Computed values

## AgInSe (P4/mmm), at 15 GPa
DFT-PBEsol results
calculated band gap Eg: 0.00 eV

## cubic perovskite potassium magnesium fluoride (Pm-3m)
HSE06@PBE results
calculated band gap Eg: 9.19 eV

## ordered Sn0.75Si0.25O2 (P2/m), at 10 GPa
vdW-DF-C09 results
calculated band gap Eg: 1.67 eV

## Al2BGaN4 (Pmm2)
GW (G0W0@PBE) results
calculated band gap Eg: 3.99 eV

## ordered Hf0.5Ti0.5O2 (P4/nbm)
hybrid DFT (HSE06) results
calculated band gap Eg: 4.64 eV
expt.: Hf0.5Ti0.5O2 (orthorhombic, Pbcn): optical gap 3.42 eV (nanostructure, nanocrystalline sputtered film, allowed indirect transition, optical transmission)

## bismuth scandate (Pnma), ε_[100] = +3%, uniaxial
DFT-PBEsol results
calculated band gap Eg: 2.78 eV

## ordered Si2Ge0.5Sn0.5C (Pm), biaxial ε∥ = +1.5%, (100) plane
DFT-PBEsol results
calculated band gap Eg: 0.00 eV

## AsAuO6Sn2 (Pmm2)
HSE06@PBE results
calculated band gap Eg: 1.35 eV

## PbSnO2S (I4mm)
DFT (LDA) results
calculated band gap Eg: 0.00 eV

## K2O2Pd (Immm)
DFT-PBEsol results
calculated band gap Eg: 1.34 eV

## rock-salt YN (Fm-3m)
optB88-vdW results
calculated band gap Eg: 0.26 eV
expt.: band gap 1.5 eV

## Al2HfO6Sr (P4/mmm)
HSE06@PBE results
calculated band gap Eg: 3.95 eV

## As4Ga3PSb2 (R3m)
PBE+D3(BJ) results
calculated band gap Eg: 0.00 eV

## marcasite-type RuAs2 (Pnnm)
HSE06@PBE results
calculated band gap Eg: 0.93 eV
expt.: band gap 0.69 eV (powder, temperature-dependent resistivity)

## germanium diselenide (I-42d), [001] axis strained by +4.5%, remaining dimensions unchanged
DFT-PBEsol results
calculated band gap Eg: 1.27 eV
expt.: unstrained GeSe2 (amorphous): optical gap 2.2 eV (optical absorption)

## iron(II,III) sulfide (Fd-3m)
r²SCAN+rVV10 results
calculated band gap Eg: 0.00 eV

## lutetium niobate (P-4m2), at 4 GPa
DFT (r2SCAN) results
calculated band gap Eg: 1.72 eV

## AgBeLiS2 (I-4m2)
HSE06@PBE results
calculated band gap Eg: 2.71 eV

## BeCd4Se2Te3 (Cm), [001] axis strained by +2%, remaining dimensions unchanged
DFT-PBEsol results
calculated band gap Eg: 0.55 eV

## Ge2Si (I-4m2), biaxial ε∥ = +1%, (110) plane
rev-vdW-DF2 results
calculated band gap Eg: 0.37 eV

## strontium titanate (P4mm)
GW (G0W0@PBE) results
calculated band gap Eg: 3.38 eV
expt.: SrTiO3 (Pm-3m): band gap 3.26 eV (an indirect gap, at a low temperature, by optical absorption, on a single crystal)

## ordered W0.75Mo0.25Se2 (P-6m2), using the W3MoS8 cell parameters
DFT (r2SCAN) results
calculated band gap Eg: 0.81 eV

## potassium bromide (Fm-3m), using the RbBr cell parameters
WC results
calculated band gap Eg: 4.11 eV
expt.: unstrained KBr (rock salt, Fm-3m): band gap 7.4 eV (mostly low-temperature values)

## AlAuSeTe (Pmm2), at 8 GPa
vdW-DF-C09 results
calculated band gap Eg: 0.00 eV

## As5Ga3In3Sb (Pm)
PW91 results
calculated band gap Eg: 0.00 eV

## HgP6Sn3Zn2 (P-4m2), (001) in-plane biaxial strain of +3%, no out-of-plane cell relaxation
DFT-PBE results
calculated band gap Eg: 0.00 eV

## CdGe2HfO5 (P3m1), using the ZnGe2HfO5 cell parameters
rev-vdW-DF2 results
calculated band gap Eg: 0.00 eV

## ordered Sn0.5Si1.5GeC (Pmm2), (001) in-plane biaxial strain of +3%, no out-of-plane cell relaxation
rev-vdW-DF2 results
calculated band gap Eg: 0.00 eV

## Ga2O6ScY (P2_1/c), biaxial ε∥ = -1%, (001) plane
DFT (LDA) results
calculated band gap Eg: 2.33 eV

## SSbScTe2, 2D sheet
HSEsol results
calculated band gap Eg: 1.55 eV

## BiSb3Se3Te3, 2D sheet, uniaxial strain of +3% in the sheet plane, transverse to the shortest primitive vector
HSE06@PBE results
calculated band gap Eg: 1.04 eV

## YAlO3 (Imma), +0.75% uniaxial strain along [001]
HSE06@PBE results
calculated band gap Eg: 6.23 eV